First-principles data

- La2CN3Cl (Cmmm): HSE lattice constant a 9.640 Å, lattice constant b 13.41 Å, lattice constant c 3.942 Å; vs measured: a = 9.634, b = 13.391, c = 3.957 Å (293 K, diffraction, on the paper's own axes)
- Nb2Ni (I4/mcm): r²SCAN lattice constant a 6.205 Å, lattice constant c 4.855 Å, density 8.689 g/cm³, mean distance to the nearest neighbour 2.565 Å, shortest distance between two atoms 2.427 Å